Simulation summary

Li2AgAsSeS3 (Cm, monoclinic), biaxial ε∥ = -1.2%, (100) plane / PBEsol / mean atomic volume: 20.9 Å³ per atom
Bi3SbSe2Te4 (Pm, monoclinic), biaxial ε∥ = +2%, (010) plane / r2SCAN+D3(BJ) / mean atomic volume: 33.5 Å³ per atom
Bi2RuTiO6 (C2/m, monoclinic) / TPSS / mean atomic volume: 12.6 Å³ per atom
Hf5Au (C2/m, monoclinic) / r2SCAN / mean atomic volume: 21.2 Å³ per atom
PuRu3B2 (P6/mmm, hexagonal) / MS-PBEl / mean atomic volume: 12.8 Å³ per atom
Mg2VTaN4 (P2/m, monoclinic) / SevenNet-0 (machine-learned potential) / mean atomic volume: 10.2 Å³ per atom
Zn2PtO4 (Cmmm, orthorhombic) / SevenNet-0 (machine-learned potential) / mean atomic volume: 11.9 Å³ per atom
Sr2RuO4 (I4/mmm), at 15 GPa / PBEsol / mean atomic volume: 12.3 Å³ per atom [experimental value: Sr2RuO4 (I4/mmm) at ambient pressure: volume 13.55 Å³/atom (100 K, diffraction)]
Co2NiIr2Al5 (P-1, triclinic), C2/m atomic arrangement / r2SCAN / mean atomic volume: 12.5 Å³ per atom
Mo6C5 (C2/m) / PBEsol / mean atomic volume: 11.0 Å³ per atom
BaSb3 (P2_1/c, monoclinic) / r2SCAN / mean atomic volume: 37.4 Å³ per atom
Ag2CdGeSe3Te (Cm, monoclinic) / PBEsol / mean atomic volume: 26.9 Å³ per atom
ordered Mg0.5Cd0.25Zn0.25S (P3m1, trigonal), biaxial ε∥ = +2.4%, (0001) plane / r2SCAN / mean atomic volume: 23.1 Å³ per atom
Mg2HfIn (P4/mmm, tetragonal) / PBEsol / mean atomic volume: 20.6 Å³ per atom
TiPdS2 (P-6m2, hexagonal) / PBEsol / mean atomic volume: 17.1 Å³ per atom
Nb2VPd12 (I4/m) / PBEsol / mean atomic volume: 14.7 Å³ per atom
TaW2Pb (Ama2, orthorhombic) / SevenNet-0 (machine-learned potential) (remark: doubtful: it relaxed to a cell whose proportions differ from the given one's by over 8%) / mean atomic volume: 18.3 Å³ per atom
Si3Ge5 (R3m), -1.5% biaxial strain in the (0001) plane / Tersoff (force field) / mean atomic volume: 21.1 Å³ per atom
V3Al2C2N3 (R3m, rhombohedral) / MACE-MPA-0 (machine-learned potential) / mean atomic volume: 8.8 Å³ per atom
Ti6Co5Ir (Immm, orthorhombic) / PET-OMat-S (machine-learned potential) / mean atomic volume: 13.7 Å³ per atom
Sc3VFe4 (R-3m, rhombohedral) / PBEsol / mean atomic volume: 13.6 Å³ per atom
NaPtTl2F6 (I4/mmm, tetragonal) / SevenNet-0 (machine-learned potential) (remark: doubtful) / mean atomic volume: 16.8 Å³ per atom
TaHf7N4 (P3m1) / r2SCAN / mean atomic volume: 15.2 Å³ per atom
BeCdHgSe3 (P3m1, trigonal), biaxial ε∥ = -0.5%, (0001) plane / HSE06 / mean atomic volume: 24.9 Å³ per atom